Simulation summary

YMnFeGe₂, slab model of the (100) surface, ~8 Å thick | PBEsol | cell parameter a 3.886 Å | unit-cell edge length b 10.48 Å | mean NN distance 2.465 Å | thickness between the outermost atoms 6.242 Å
Zr2AuAg (P4mm) | r²SCAN | cell parameter a 3.511 Å | unit cell dimension c 6.468 Å
CaZrP (P4/nmm) | r²SCAN | cell parameter a 4.137 Å | unit cell dimension c 7.747 Å | theoretical density 4.065 g cm⁻³ | mean NN distance 2.900 Å | smallest interatomic separation 2.835 Å
Ta2NbSb (P42/mmc) | r²SCAN | cell parameter a 5.285 Å | unit cell dimension c 5.251 Å
ScIn₂GaN₄ (R3m), Si(In) defect (site 2 of 2), 1 out of 8 | r²SCAN | cell parameter a 3.183 Å | unit cell dimension c 30.90 Å | mean dopant–neighbour distance over the 6 closest atoms 2.031 Å | volumetric strain based on volume per atom -1.690 %
powellite (CaMoO₄), S(O) defect, 1 out of 16 | HSE06 | cell parameter a 5.344 Å | unit cell dimension c 11.74 Å | average distance from the dopant site to its nearest neighbor 2.170 Å | volumetric strain based on volume per atom 6.418 %
HP3-SiS₂ | r²SCAN | cell parameter a 5.545 Å | unit cell dimension c 8.694 Å; vs lab value: a = 5.42, c = 8.718 Å (diffraction)
SrAgCrTe₃ (P2₁/m) | r²SCAN | cell parameter a 8.328 Å | unit-cell edge length b 4.280 Å | unit cell dimension c 9.731 Å | theoretical density 6.236 g cm⁻³ | mean NN distance 2.884 Å | lattice angle β of the conventional cell 104.6 degrees
c-Hf₃N₄, Ag(Hf) defect, 1 out of 24 | r²SCAN | cell parameter a 6.723 Å | mean dopant–neighbour distance over the 8 closest atoms 2.412 Å | volumetric strain based on volume per atom 0.748 %
PtTe2 (C2/m) | rVV10 | cell parameter a 7.011 Å | unit-cell edge length b 4.046 Å | unit cell dimension c 6.402 Å
MgLaNO (Pca2₁), Ga(Mg) defect, 1 out of 8 | r²SCAN | cell parameter a 5.663 Å | unit-cell edge length b 8.169 Å | unit cell dimension c 5.377 Å | mean dopant–neighbour distance over the 4 closest atoms 1.899 Å | volumetric strain based on volume per atom -1.048 %
YCu₄Ga (Cmmm), Zn(Ga) defect, 1 out of 6 | r²SCAN | cell parameter a 5.042 Å | unit-cell edge length b 8.691 Å | unit cell dimension c 4.100 Å | mean dopant–neighbour distance over the 8 closest atoms 2.514 Å | volumetric strain based on volume per atom -0.084 %